DFT results

With PBE0@PBE, we obtain for MgZnO<sub>2</sub> (R-3m, rhombohedral) a calculated energy band gap of 4.88 eV. Experimentally, MgZnO2 (alloy, P63mc) has a band gap of 4.5 eV (film). Calculations on a two-dimensional (2D) nanosheet of InGaSe<sub>2</sub> (P6<sub>3</sub>mc, hexagonal) (2-layer) with PBE+D3(BJ) yield a calculated energy band gap of 1.09 eV. Calculations on a (001) slab of FeSi-type RuSi (P2<sub>1</sub>3, cubic) (4.7 Å thick film) with PBE+D2 yield a calculated energy band gap of 0.00 eV. In the lab, bulk RuSi (P213) shows a band gap of 0.26 eV (electrical transport). With r2SCAN, we obtain for a two-dimensional (2D) nanosheet of Nb<sub>2</sub>S<sub>3</sub>Te (Pmn2<sub>1</sub>, orthorhombic) (layer count 1) a calculated energy band gap of 0.00 eV. Calculations on the (110) surface of RuAl2 (I4/mmm) (17.7 Å film) with PBE yield a calculated energy band gap of 0.00 eV. Experiment gives bulk RuAl2 (Fddd) a band gap of 0.3 eV (polycrystal, 95% dense, Arrhenius fit of resistivity above 500 K). Calculations on a (10-10) slab of MnCu (R-3m, rhombohedral) (4.9 Å thick film) with rev-vdW-DF2 (remark: doubtful) yield a calculated energy band gap of 0.00 eV. With PBE, we obtain for a (11-20) slab of In<sub>3</sub>PAsSb (P3m1, trigonal) (4.4 Å thick film) a calculated energy band gap of 1.45 eV. With HSE06@PBE, we obtain for a (110) thin film of InN (ca. 11 Å thick) a calculated energy band gap of 0.88 eV.